tetragonal Ba7AlBi2O2 (I4/mmm, tetragonal) was studied in r2SCAN, where its V/N equals 35.5 Å³/atom.

Within LDA, trigonal GePb2 (P-3m1, trigonal) is found to have a calculated Eg of 0.00 eV.

UNCl (P4/nmm) was studied in LDA (remark: doubtful), where its average DOS within approximately ±0.2 eV of the Fermi level equals 2.229 states/eV per atom and its spin polarization near EF equals 99.28 %.

Within HISS, tetragonal Ba2Cd4InSi3 (P-4m2, tetragonal) is found to have a V/N of 25.1 Å³/atom.

monoclinic C4H3N3 (Pc, monoclinic) was studied in HSE06+D3, where its distance from hydrogen to the furthest atom in its first coordination sphere equals 1.077 Å.

Within HSE06, tetragonal lead hafnium oxide (I4/mcm, tetragonal) is found to have a calculated Eg of 3.26 eV. As measured, PbHfO3 (perovskite, Pbam) has a band gap of 3.4 eV (optical measurement).

Within TASK, monoclinic Zr4PdPtNi2Si4 (Pm, monoclinic) is found to have a calculated minimum vertical band gap of 1.023 eV.

Within SCAN+rVV10, monoclinic WMo2CrC4 (Cm, monoclinic) (remark: doubtful: it includes the strain energy of another functional's geometry) is found to have an E_form of -0.03 eV per atom.

Within PBEsol, tetragonal Cu2AgSb (P4/mmm, tetragonal) (remark: doubtful) is found to have a mean magnitude of the group velocity on the Fermi surface of 9.691 10⁵ m/s.

MgCoIrSn (F-43m) (+3% biaxial strain in the (110) plane) was studied in vdW-DF-cx, where its average DOS within approximately ±0.2 eV of the Fermi level equals 0.499 states/eV per atom, its mean magnitude of the group velocity on the Fermi surface equals 3.716 10⁵ m/s, its spin polarization near EF equals 28.33 % and its largest single-site spin moment (m_max) equals 0.321 μ_B.

MgHg2Be2Te5 (I-4m2) was studied in PBEsol, where its elastic Debye temperature θD equals 186.2 K.

monoclinic Al2Se5 (C2/m, monoclinic) was studied in rVV10, where its orientationally averaged effective hole mass (harmonic average) equals 0.816 mₑ.

Within HSE06, tetragonal RbLi2CrO4 (I-42m, tetragonal) (alternating spin-up and spin-down (001) planes) is found to have a magnetic moment of 0.00 μB per atom.

triclinic CH3N3O2S (P-1, triclinic) (under 0.5 GPa) was studied in r2SCAN+D3(BJ), where its calculated Eg equals 4.46 eV.

tetragonal La4PS7 (P-4m2, tetragonal) was studied in PBEsol, where its E_form equals -1.80 eV per atom.

Within PBEsol, Cr2Fe5Pd3 (P2/m) (+2.25% shear strain between [001] and [010]) (remark: doubtful) is found to have an average DOS within approximately ±0.2 eV of the Fermi level of 0.995 states/eV per atom, a spin polarization near EF of -20.30 %, a largest single-site spin moment (m_max) of 2.857 μ_B, a strain energy of 1.574 meV per atom and a τ_shear of 1.826 GPa.